PBE run on cubic LiNa₃Br₄ (P4̄3m, no. 215) finished: K0 = 15 GPa
LDA run on hexagonal B₂NP (P6̄m2, no. 187) finished: K0 = 97 GPa
PBEsol run on rhombohedral ZnMgGe₂O₆ (R3, no. 146) finished: K0 = 179 GPa
PBE+D3(BJ) run on trigonal TiHfTe₄ (P3̄m1, no. 164) finished: K0 = 36 GPa
rigid-ion Morse (force field) run on orthorhombic TiSiO₄ (C222₁, no. 20) finished: K0 = 8 GPa
EAM (force field) run on orthorhombic CuCo (Pmmn, no. 59) finished: K0 = 135 GPa
PBE run on wurtzite ZnTe finished: K0 = 44 GPa; vs observed: ZnTe (F-43m): bulk modulus = 51 GPa
MACE-MPA-0 (machine-learned potential) run on cubic Cr₄AlLiS₈ (F4̄3m, no. 216) finished: K0 = 83 GPa